{"formula": "hexagonal close-packed Lu", "xc": "PET-OMAD-S (machine-learned potential)", "volume [Å³/atom]": 27.0, "measured": "volume = 29.50 Å³/atom (diffraction)"}
{"formula": "CSi2", "sg": "I-4m2", "xc": "DFT-PBEsol", "volume [Å³/atom]": 12.9}
{"formula": "B1 YS", "xc": "DFT-r2SCAN", "volume [Å³/atom]": 21.1, "measured": "volume = 20.65 Å³/atom (diffraction)"}
{"formula": "alpha2-Ti₃Al", "xc": "DFT-r2SCAN", "volume [Å³/atom]": 16.6, "measured": "volume = 16.72 Å³/atom (300 K, diffraction)"}
{"formula": "NbSiAs", "sg": "P4/nmm", "xc": "DFT-PBE", "volume [Å³/atom]": 16.3, "measured": "volume = 16.04 Å³/atom (diffraction)"}
{"formula": "CaCuO2", "sg": "P4/mmm", "case": "+1% biaxial strain in the (100) plane", "xc": "DFT-PBE", "volume [Å³/atom]": 12.3}
{"formula": "B1 TiC", "xc": "PET-OMat-S (machine-learned potential)", "volume [Å³/atom]": 10.2, "measured": "volume = 10.13 Å³/atom (diffraction)"}
{"formula": "antifluorite Li2Se", "sg": "Fm-3m", "case": "+0.8% uniaxial strain along [001]", "xc": "DFT-PBEsol", "volume [Å³/atom]": 17.6, "measured": "unstrained Li2Se (Fm-3m): volume = 18.05 Å³/atom (diffraction)"}